{"formula": "Cd2SiO4", "sg": "Fddd", "xc": "AM05", "G (polycrystalline average) [GPa]": 40.9, "isotropic modulus of elasticity E [GPa]": 110, "Poisson coefficient ν in the isotropic approximation": 0.344, "c11 [GPa]": 171, "c12 [GPa]": 60.0, "c13 [GPa]": 130}
{"formula": "monoclinic Ga2S3", "sg": "Cc, monoclinic", "xc": "vdW-DF2", "heat of formation [eV per atom]": -0.71, "observed": "formation enthalpy -516 kJ/mol (298 K, thermochemical tables)"}
{"formula": "AlTi4N3", "sg": "P63/mmc", "xc": "revPBE", "c33 [GPa]": 354, "c44 [GPa]": 151, "c66 [GPa]": 148}
{"formula": "B2 ZnTm", "xc": "PBEsol, Reuss's bound at 300 K, on the crystal relaxed again in that", "incompressibility [GPa]": 70, "observed": "bulk modulus 70.7 GPa (300 K)"}
{"formula": "In3La", "sg": "Pm-3m, cubic", "xc": "PBE0", "lattice parameter a [Å]": 4.760, "observed": "a = 4.739 Å"}
{"formula": "TiBr4", "sg": "Pa-3", "xc": "DFT-PBE", "calculated smallest direct gap [eV]": 2.86}
{"formula": "HgCl2", "sg": "Pnma, orthorhombic", "xc": "PBE0", "remark": "it relaxed far from the starting structure", "average volume per atom [Å³/atom]": 32.5, "observed": "volume 27.37 Å³/atom (diffraction)"}
{"formula": "calcite-type FeCO3", "xc": "B3LYP", "static dielectric constant ε0": 8.2, "observed": "static permittivity 6.78 (siderite, average value, mineral powder)"}
{"formula": "marcasite-type RuSb2", "sg": "Pnnm", "xc": "revPBE", "average volume per atom [Å³/atom]": 22.1, "observed": "volume 21.05 Å³/atom (diffraction)"}
{"formula": "KSbSe2", "sg": "P-1, triclinic", "xc": "HSE06, corrected for spin-orbit coupling", "calculated bandgap [eV]": 1.84}
{"formula": "alpha-FeBiO3", "xc": "PBE0, Reuss's bound, as under hydrostatic pressure", "incompressibility [GPa]": 91, "observed": "bulk modulus 100 GPa (powder, synchrotron XRD in a diamond anvil cell at room temperature)"}
{"formula": "RbTi2(PO4)3", "sg": "R-3c", "xc": "MS2", "G (polycrystalline average) [GPa]": 62.4, "isotropic modulus of elasticity E [GPa]": 161, "Poisson coefficient ν in the isotropic approximation": 0.287, "c11 [GPa]": 178, "c12 [GPa]": 70.0, "c13 [GPa]": 108}
{"formula": "W5B21", "sg": "P6_3/m, hexagonal", "xc": "B3LYP", "average volume per atom [Å³/atom]": 8.6}
{"formula": "CsYZnSe3", "sg": "Cmcm", "xc": "revTPSS", "lattice parameter a [Å]": 4.141, "b lattice parameter [Å]": 16.115, "length of lattice vector c [Å]": 10.914, "observed": "a = 4.141, b = 15.815, c = 10.928 Å (153 K, diffraction, on the paper's own axes)"}
{"formula": "CdCl2", "sg": "R-3m, rhombohedral", "xc": "revPBE+D3", "remark": "without LO-TO splitting", "highest Γ-point phonon frequency [cm^-1]": 227}
{"formula": "TlSe-type InTlSe2", "xc": "DFT-PBE", "calculated smallest direct gap [eV]": 0.74, "observed": "smallest direct gap 1.36 eV (TlSe type, single crystal, forbidden direct transition fit, optical absorption)"}
{"formula": "rutile FeF2", "xc": "revPBE+D3", "remark": "D3 may have made this false", "G (polycrystalline average) [GPa]": 30.9, "isotropic modulus of elasticity E [GPa]": 83.4, "Poisson coefficient ν in the isotropic approximation": 0.351, "c11 [GPa]": 110, "c12 [GPa]": 85.1, "c13 [GPa]": 77.6, "observed": "C11 121.1 GPa (298 K), C12 92.75 GPa (298 K), C13 93.04 GPa (1.5 K)"}
{"formula": "hexagonal HfB2", "xc": "revPBE", "lattice parameter a [Å]": 3.158, "length of lattice vector c [Å]": 3.502, "observed": "a = 3.142, c = 3.476 Å"}
{"formula": "marcasite-type FeSe2", "sg": "Pnnm, orthorhombic", "xc": "r2SCAN+rVV10", "c33 [GPa]": 254, "c44 [GPa]": 80.2, "c66 [GPa]": 122}
{"formula": "CuGd2O4", "sg": "I4/mmm, tetragonal", "xc": "PBE+D3", "remark": "in its own antiferromagnetic order", "magnetic moment per atom [Bohr magnetons per atom]": 0.00}
{"formula": "orthorhombic ZnAs", "case": "with r2SCAN cell and atomic positions", "xc": "evGW0", "calculated smallest direct gap [eV]": 1.38}
{"formula": "Zr2Nd2O7", "sg": "Fd-3m, cubic", "xc": "rev-vdW-DF2", "P-wave velocity [km s⁻¹]": 6.75, "transverse elastic wave velocity [km s⁻¹]": 3.78, "Debye temperature θD [K]": 520, "observed": "Debye temperature 514 K (pyrochlore, powder, calorimetric, heat capacity)"}
{"formula": "K2HgC4N4", "sg": "Fd-3m, cubic", "xc": "DFT (LDA)", "average volume per atom [Å³/atom]": 21.8, "observed": "volume 23.61 Å³/atom (diffraction)"}
{"formula": "kagome Bi5Ti3Cs", "xc": "r2SCAN+D3", "magnetic moment per atom [Bohr magnetons per atom]": 0.00}